Simulation summary

1. BeZnS2 in P3m1: r²SCAN+D3(BJ) theoretical lowest direct band-gap energy E_dir 3.896 eV
2. germanium selenide (GeSe), free-standing 2D crystal: HSE06@PBE theoretical lowest direct band-gap energy E_dir 1.248 eV
3. Ga₅AlP₆ in Pm: DFT (r2SCAN) theoretical lowest direct band-gap energy E_dir 1.928 eV
4. Cs2LiScCl6 in R-3m: hybrid DFT (HSE06) theoretical lowest direct band-gap energy E_dir 5.431 eV
5. GeSiO4 in Cmmm, +1% uniaxial strain along [010]: DFT (r2SCAN) theoretical lowest direct band-gap energy E_dir 3.330 eV
6. Cd₅ZnS₂Se₄ in P3m1: DFT-PBEsol theoretical lowest direct band-gap energy E_dir 0.581 eV
7. tetragonal BiOI in P4/nmm: PBE+D3(BJ) theoretical lowest direct band-gap energy E_dir 1.857 eV; vs experiment: smallest direct gap 1.94 eV (298 K, optical absorption)
8. paratellurite (tellurium dioxide): HSE06@PBE theoretical lowest direct band-gap energy E_dir 4.169 eV; vs experiment: smallest direct gap 3.79 eV (alpha-TeO2 (paratellurite), powder, diffuse reflectance spectroscopy)
9. In₄GaAlN₆ in Cm: hybrid DFT (HSE06) theoretical lowest direct band-gap energy E_dir 1.708 eV
10. YBi₂O₄Cl in P4/mmm, uniaxial [001] strain of +0.75%: HSE06@PBE theoretical lowest direct band-gap energy E_dir 2.868 eV
11. PbSbAsO₆ in P312, (0001) biaxial strain, ε∥ = +2.4%, ε⊥ = 0: hybrid DFT (HSE06) theoretical lowest direct band-gap energy E_dir 3.327 eV
12. rock salt sodium bromide in Fm3̄m, biaxial ε∥ = +1.5%, (001) plane: GW (G0W0 from PBE) theoretical lowest direct band-gap energy E_dir 6.480 eV; vs experiment: unstrained NaBr (rock-salt, Fm-3m): band gap 7.5 eV (approximate)
13. MgCdZn₂Te₄ in Cm: DFT (LDA) theoretical lowest direct band-gap energy E_dir 1.046 eV
14. lead titanate (PbTiO₃) in Pm3̄m, constrained to the PbHfO₃ lattice: revTPSS theoretical lowest direct band-gap energy E_dir 1.784 eV
15. SnGe₃Si₂N₈ in Pm, shear strain of +1.5% between the [001] and [010] directions: DFT-PBE theoretical lowest direct band-gap energy E_dir 2.068 eV
16. stannite-type CuZn₂InSe₄, under 0.5 GPa: DFT (LDA) (remark: doubtful: the gap is so narrow that the bands may be crossed or inverted) theoretical lowest direct band-gap energy E_dir 0.044 eV